Calculated properties

compound & symmetry & case & functional & result & experimental value \\
\hline
K2Se2O7 & C2/c, #15 & (100) facet & r²SCAN & IP 7.3 eV & - \\
Bi2O3 & C2/c, #15 & - & r²SCAN & V/N 17 A^3/atom & Bi2O3 (P-421c): volume 16.91 Å³/atom (diffraction) \\
BaCaSi & Pnma, #62 & - & r²SCAN & compression modulus 33 GPa & - \\
LiMnTe2 & I-42d & - & r²SCAN & V/N 30 A^3/atom & - \\
BaHgICl & P4/nmm, #129 & - & r²SCAN & mass per unit volume 5.39 g/cm^3; decomposition energy (negative if stable) 99 meV/atom; E_coh 3.09 eV atom⁻¹ & - \\
Ca3RuO6 & R-3, #148 & - & r²SCAN & magnetic moment 0.2 μ_B/atom & - \\
S4O12 & P-421c, #114 & - & r2SCAN+D4 & calculated E_g (direct) 6.23 eV & - \\
NaZnAs & P4/nmm, #129 & - & r²SCAN & half-Heusler (C1_b) relative energy E_rel 145 meV/atom & - \\
NaCa6Mn7Te14 & P2/c, #13 & - & r²SCAN & mass per unit volume 4.51 g/cm^3; decomposition energy (negative if stable) 92 meV/atom; E_coh 3.53 eV atom⁻¹; density of states at the Fermi level 0.31 per eV per atom & - \\
Lu2MgSnO6 & P21/c, #14 & - & PBE0 & magnetic moment 0.0 μ_B/atom & - \\
SrBiCdFeO6 & P21, #4 & gap: HSE06, wavelength: 589, thickness: 500 & an independent-particle absorption spectrum (r2SCAN+U, shifted to HSE06's gap) & calculated offset of the absorption edge above E_g 0.57 eV; index of refraction at 589 nm 2.58; birefringence at 589 nm 0.106 & - \\
Be15SiB2C6 & Pmmn, #59 & - & r²SCAN & mass per unit volume 2.47 g/cm^3; decomposition energy (negative if stable) 37 meV/atom; E_coh 5.18 eV atom⁻¹ & - \\
CuSi2 & I-4m2 & - & r²SCAN & magnetic moment 0.0 μ_B/atom & - \\
SrZr2O5 & P-62m, #189 & - & r²SCAN & V/N 15 A^3/atom & - \\
SrCr3Ga5 & P4/nmm & - & r²SCAN & formation energy -0.2 eV atom⁻¹ & - \\
NiAs-type MnO & P63/mmc, #194 & - & r2SCAN+U & maximum atomic magnetic moment μ_max 4.20 Bohr magnetons; μ_0M 0.00 T; E(lowest non-FM order) − E(FM) -134.6 meV per magnetic atom & MnO (Fm-3m): ordered moment 4.79 μB (for Mn) \\
ZrNbMn2B8 & P2/m, #10 & double counting: fixed, bands: r2scan, kelvin: 600 & r2SCAN+DMFT at 600 K with a fixed double counting, paramagnetic & DMFT bandgap E_g in the PM phase 0.0 eV; effective mass enhancement from dynamical mean-field theory 1.29; DMFT-calculated electronic heat capacity coefficient per f.u. 16.3 mJ/(mol K²); local magnetic moment at long times in dynamical mean-field theory 0.33 Bohr magnetons; max. local √⟨m_z²⟩ (DMFT) 1.87 Bohr magnetons & - \\
La2ScN3 & C2/m, #12 & - & r²SCAN & mass per unit volume 6.20 g/cm^3; decomposition energy (negative if stable) 73 meV/atom; E_coh 6.05 eV atom⁻¹ & - \\
TaIr3 & P63/mmc, #194 & no spin & r²SCAN & formation energy -0.7 eV atom⁻¹ & - \\
SbBSeS3 & P21/c, #14 & - & r2SCAN+rVV10 & V/N 24 A^3/atom & - \\
Mg2Pd6Pt & P42/mnm, #136 & (201) facet & r²SCAN & surface energy 1.5 J/m2 & - \\
BaBiVO5 & P1, #1 & - & r2SCAN+rVV10 & mass per unit volume 6.18 g/cm^3; E_coh 5.52 eV atom⁻¹ & - \\
ordered Ga0.5Al1.5Te3 & C2/m, #12 & no spin & r2SCAN+rVV10 & calculated E_g (direct) 0.69 eV & - \\
BaPd4Sn12 & Im-3, #204 & - & r2SCAN+DMFT at 600 K with a fixed double counting, paramagnetic & DMFT bandgap E_g in the PM phase 0.0 eV; effective mass enhancement from dynamical mean-field theory 1.00; DMFT-calculated electronic heat capacity coefficient per f.u. 18.1 mJ/(mol K²); max. local √⟨m_z²⟩ (DMFT) 0.72 Bohr magnetons; largest persistent on-site moment along one axis in the paramagnetic DMFT solution 0.00 Bohr magnetons & - \\
ZnScO2 & P3m1, #156 & - & r²SCAN & formation energy -2.7 eV atom⁻¹ & - \\
Ba3BiP & Pnma & - & r2SCAN+rVV10 & mass per unit volume 5.01 g/cm^3; decomposition energy (negative if stable) -6 meV/atom; E_coh 3.77 eV atom⁻¹ & - \\
Cu3SnO4 & P1, #1 & - & r2SCAN+rVV10 & magnetic moment 0.0 μ_B/atom & - \\
Ba2Mn3CuGe4 & P4/nmm, #129 & - & r²SCAN & formation energy -0.5 eV atom⁻¹ & - \\
ZnNiSb2S5 & Pbcm, #57 & - & r2SCAN+rVV10 & calculated E_g (direct) 0.21 eV & - \\
Al3B & P-3 & no spin & r²SCAN & V/N 14 A^3/atom & - \\
NbO2 & I4/mmm, #139 & - & GGA-PBEsol & magnetic moment 0.0 μ_B/atom & - \\
Ca4VO5 & R-3m, #166 & - & HSE & calculated band gap E_g 2.6 eV & - \\